First-principles data

We ran rVV10 on NiO (Fm-3m) and found that its compressional wave velocity vp is 6.70 km s⁻¹, its speed of sound (shear) is 3.42 km s⁻¹ and its Debye temperature TD is 536 K. Experiment gives NiO (Fm-3m) a longitudinal speed of sound of 6.6 km/s (293 K), a transverse speed of sound of 3.68 km/s (293 K) and a Debye temperature of 595 K (NaCl-type, T -> 0 K).
When ThRh3 (Pm-3m) is calculated with revTPSS, the total magnetic moment per atom is 0.0 Bohr magnetons per atom.
We ran optB88-vdW on AlBr3 (aluminum bromide) (P21/c) and found that its volume per atom is 32 Å3/atom. In the lab, it shows a volume of 33.86 Å³/atom (diffraction).
We ran DFT (r2SCAN) on La5Si3 (I4/mcm) and found that its total magnetic moment per atom is 0.1 Bohr magnetons per atom.
We ran HSEsol on B1 cadmium oxide and found that its volume per atom is 13 Å3/atom. In the lab, it shows a volume of 12.94 Å³/atom (diffraction).
We ran PBE0 on alpha-bismuth triborate (C2) and found that its electronic contribution to the dielectric constant is 3.08. Experimentally, it has an electronic permittivity of 3.3 (monoclinic, single crystal, along c, 300 K, polarized IR reflectivity).
We ran r2SCAN+rVV10 on TiAg2Cs2S4 (P42/mcm) and found that its lattice constant a is 6.005 Å and its lattice constant c is 13.597 Å. Experimentally, it has a = 6.024, c = 13.566 Å (153 K, X-ray diffraction).
When zinc blende magnesium sulfide (at the r2SCAN geometry) is calculated with LC-ωPBE, the calculated smallest direct band-gap energy Eg,dir is 9.53 eV.
When Pb5S2I6 (C2/m) is calculated with AM05, the volume per atom is 37 Å3/atom. In the lab, it shows a volume of 35.26 Å³/atom (diffraction).
We ran DFT (r2SCAN) on hexagonal lutetium manganite (P63cm) and found that its lattice constant a is 6.007 Å and its lattice constant c is 11.387 Å. In experiments on LuMnO3 (P63cm), a = 6.038, c = 11.361 Å (293 K, diffraction).
We ran r2SCAN+D3 on Cr23C6 (Fm-3m) and found that its lattice constant a is 10.580 Å. As measured, it has a = 10.659 Å (complex fcc).
We ran OFR2 on 1T-zirconium disulfide and found that its volume per atom is 23 Å3/atom.
When nine-layer rhombohedral barium ruthenate is calculated with optB86b-vdW, the spin moment per Ru atom is 0.27 μB.
We ran revTPSS on Au2Zr (I4/mmm) and found that its volume per atom is 18 Å3/atom.
When orthorhombic chromium arsenide is calculated with DFT (PBEsol), the bulk modulus K is 108 GPa.
When AlZrNi2 (Fm-3m) is calculated with vdW-DF3-opt2, the total magnetic moment per atom is 0.0 Bohr magnetons per atom.
When W2YbLiO8 (P2/c) is calculated with HSE06+D3, the lattice constant a is 4.924 Å, the unit-cell edge length b is 5.808 Å, the lattice constant c is 10.753 Å and the angle between the a and c axes is 114.58 °.
When CaO (calcium oxide) is calculated with revTPSS, the zone-center TO phonon frequency is 277 cm-1. In the lab, it shows a zone-centre TO phonon of 295 cm⁻¹.
We ran B3LYP on EuF2 (Fm-3m) and found that its static k value is 9. Experimentally, EuF2 (Fm-3m) has a static permittivity of 7.7 (298 K, at 1-300 kHz).
We ran DFT (LDA) on AuBe5-type Ni5Zr (F-43m) and found that its compressional wave velocity vp is 6.30 km s⁻¹, its speed of sound (shear) is 3.33 km s⁻¹ and its Debye temperature TD is 489 K. Experimentally, Ni5Zr (F-43m) has a Debye temperature of 485 K (AuBe5 type).
We ran rVV10 on LuSi (lutetium monosilicide) (Cmcm) and found that its ΔHf is -0.7 eV atom⁻¹.
When post-perovskite PtCaO3 is calculated with optB88-vdW, the bulk modulus K is 158 GPa.
When NASICON-type RbTi2P3O12 is calculated with r2SCAN+D4, the ΔHf is -2.8 eV atom⁻¹.
We ran B3LYP on CsNO3 (P31) and found that its lattice constant a is 11.214 Å and its lattice constant c is 7.948 Å. Measurements on it find a = 10.95, c = 7.716 Å (II (trigonal), 298 K).
We ran PBE+U on orthorhombic aluminum tungstate and found that its ΔHf is -2.5 eV atom⁻¹.
We ran HSEsol on Rb4GeP4S12 (C2/c) and found that its calculated smallest direct band-gap energy Eg,dir is 3.31 eV.
When Fe2VSn (Fm-3m) is calculated with AM05 (remark: in its own antiferromagnetic order), the total magnetic moment per atom is 0.0 Bohr magnetons per atom.
When alpha-germanium selenide is calculated with B3LYP (remark: it relaxed far from the starting structure), the lattice constant a is 12.608 Å, the unit-cell edge length b is 3.839 Å and the lattice constant c is 5.010 Å. In the lab, it shows a = 10.828, b = 3.834, c = 4.382 Å (orthorhombic Pnma, 300 K, Pnma setting, powder XRD, on the paper's own axes).
When SeCl4 (C2/c) is calculated with DFT (PBE) (remark: it relaxed far from the starting structure), the calculated E_gap is 3.1 eV.
We ran BLYP on rhombohedral perovskite lanthanum aluminate and found that its polycrystalline shear modulus G is 98.4 GPa, its orientation-averaged Young's modulus is 248 GPa, its isotropic Poisson's ratio is 0.258, its C11 is 315 GPa, its C12 is 110 GPa and its C13 is 86.4 GPa. In the lab, it shows a C11 of 337 GPa (Brillouin scattering and ultrasound), a C12 of 151 GPa (Brillouin scattering and ultrasound) and a C13 of 93 GPa (Brillouin scattering and ultrasound).
We ran r2SCANh on Au2Er (I4/mmm) and found that its lattice constant a is 3.678 Å and its lattice constant c is 8.925 Å. Experimentally, it has a = 3.662, c = 8.92 Å (MoSi2 type).
When Ba(IO3)2·H2O (C2/c) is calculated with r2SCAN+rVV10, the lattice constant a is 13.070 Å, the unit-cell edge length b is 7.885 Å, the lattice constant c is 8.992 Å and the angle between the a and c axes is 131.30 °. As measured, it has b = 7.981 Å (single crystal, 295 K, single-crystal X-ray diffraction, on the paper's own axes).